Calculated properties

Crystal  Symmetry  System  Theory  Remark  Result  experimental value
orthorhombic HfSi4Ta2Zr  Pmm2  -  DFT (r2SCAN)  -  density of states within about 0.2 eV of the Fermi level 0.397 states/eV per atom  -
orthorhombic P2S6Ti  Fdd2  -  DFT (PBE)  -  lattice constant a 8.221 Å; lattice constant b 11.48 Å; lattice constant c 21.33 Å; density 1.993 g/cm³; mean distance to the nearest neighbour 2.085 Å  a = 7.44, b = 10.842, c = 21.535 Å (diffraction, on the paper's own axes)
B20 AlPt  -  at a pressure of 8 GPa  optB88-vdW  doubtful  density of states within about 0.2 eV of the Fermi level 0.164 states/eV per atom  -
tetragonal BC2Ti3  I4/mmm  at a pressure of 16 GPa  TPSS  -  density of states within about 0.2 eV of the Fermi level 0.263 states/eV per atom  -
ScAlO3  Cm  -1.6% uniaxial strain along [100]  DFT (r2SCAN)  -  calculated band gap 3.62 eV  -
Hf3ZrO8  Amm2  -  DFT (r2SCAN)  doubtful: it includes the strain energy of another functional's geometry  formation energy -3.74 eV/atom  -
Zr2GeSiO8  I-4  -3.6% uniaxial strain along [001]  rigid-ion Morse (force field)  -  energy relative to the unstrained cell 16.13 meV/atom; uniaxial stress, positive in tension -14.63 GPa  -
monoclinic AlBGa4Sb6  Cm  -  MACE-MPA-0 (machine-learned potential)  -  shear modulus (Hill average) 26.02 GPa; Young's modulus (Hill average) 67.28 GPa  -
Ti3W3Ir2  Pmm2  -1.2% biaxial strain in the (001) plane  DFT (PBEsol)  -  density of states within about 0.2 eV of the Fermi level 0.606 states/eV per atom; energy relative to the unstrained cell 8.288 meV/atom; mean in-plane stress, positive in tension -7.202 GPa  -
zinc silicate-II  -  +1.5% (001) biaxial strain, out-of-plane dimension fixed  mBJ  doubtful  hole mass (harmonic mean over directions) 3.550 m_e  -
monoclinic F8GePb  C2/m  -  PET-MAD-S 1.6+D3(BJ) (machine-learned potential)  -  bulk modulus 46 GPa  -
monoclinic CdO8W2Zn  P2  [100] axis strained uniaxially by +2.4%  DFT (PBE)  doubtful  hole mass (harmonic mean over directions) 2.215 m_e  -
trigonal ordered In0.5Ga0.5P  P3m1  -  PBE+D3(BJ)  without LO-TO splitting  highest zone-center phonon 358 cm-1  In0.5Ga0.5P (alloy, F-43m): highest zone-centre phonon = 372 cm⁻¹ (infrared transmission)
KHF2  I4/mcm  -2.4% biaxial strain in the (110) plane  DFT (PBE)  -  volume 13.7 Å³/atom  unstrained KHF2 (I4/mcm): volume = 13.68 Å³/atom (diffraction)
monoclinic Al3O6Y  C2/m  -0.75% isotropic strain within the (001) plane  DFT (PBE)  -  longest distance from Y to its first shell of neighbours 2.373 Å; strain normal to the (001) plane 0.521 %  -
CrGe2MoTe6  -  2D sheet  DFT (PBEsol)  -  density of states within about 0.2 eV of the Fermi level 0.316 states/eV per atom; spin polarisation near the Fermi level 12.96 %; largest spin moment on one atom 2.855 μB  -
trigonal Ga3PSb2  P3m1  -  DFT (PBEsol)  -  formation energy -0.15 eV/atom  -
monoclinic CrPPb  P2_1/c  -  DFT (PBE)  -  volume 20.5 Å³/atom  -
monoclinic CdMnSe2  C2/m  +1% (010) biaxial strain, out-of-plane dimension fixed  DFT (PBE)  -  largest spin moment on one atom 4.600 μB  -
hexagonal ordered W0.5Mo0.5S2  P-6m2  +0.75% isotropic strain within the (0001) plane  r²SCAN+rVV10  -  calculated smallest direct gap 1.521 eV  unstrained W0.5Mo0.5S2 (alloy, P63/mmc): smallest direct gap = 1.92 eV (80 K, reflectance)
monoclinic MoS6Sn2  C2/m  -  rev-vdW-DF2  -  lattice constant a 19.50 Å; lattice constant b 3.520 Å; lattice constant c 5.626 Å; density 4.523 g/cm³; mean distance to the nearest neighbour 2.487 Å; β of the conventional cell 91.31 °  -
tetragonal Ag2BiLi4Sb  P4/nmm  -  MS2  -  density of states within about 0.4 eV of the Fermi level 0.172 states/eV per atom  -
NaMgAs  P4/nmm  -1.2% biaxial strain in the (001) plane  PBE0@PBE  -  calculated band gap 2.33 eV  -
tetragonal dihafnium nitride (Hf2N)  P4_2/mnm  -  MACE-MPA-0 (machine-learned potential)  -  volume 15.5 Å³/atom  -
9R-barium manganite  -  -  MACE-MPA-0 (machine-learned potential)  not the ground state  energy relative to the P63cm structure 14.23 meV/atom  -
trigonal ordered Si0.5Sn0.5  P-3m1  -  DFT (PBE)  -  volume 27.5 Å³/atom  -
WMoRu6  P-6m2  +2% uniaxial strain along [0001], other dimensions held  DFT (PBE)  -  density of states within about 0.2 eV of the Fermi level 1.085 states/eV per atom; energy relative to the unstrained cell 9.834 meV/atom; uniaxial stress, positive in tension 11.01 GPa  -
tetragonal CdCl2F2K2  P4/mmm  -  DFT-LDA  -  volume 24.0 Å³/atom  -
trigonal Bi3GeSbTe7  P3m1  -  rev-vdW-DF2  -  electron effective mass 0.11 m_e  -
rhombohedral ordered Sc0.5Al0.5N  R-3m  -  DFT (PBE)  -  hole mass (harmonic mean over directions) 0.488 m_e  -
ReS4W  -  2D sheet, +2% uniaxial strain along the shortest lattice vector  MACE-MPA-0 (machine-learned potential)  -  energy relative to the unstrained cell 3.398 meV/atom; uniaxial stress, positive in tension 1.789 N/m  -
cubic Cu2Ni  Fm-3m  -  DFT (PBEsol)  without LO-TO splitting  highest zone-center phonon 274 cm-1  -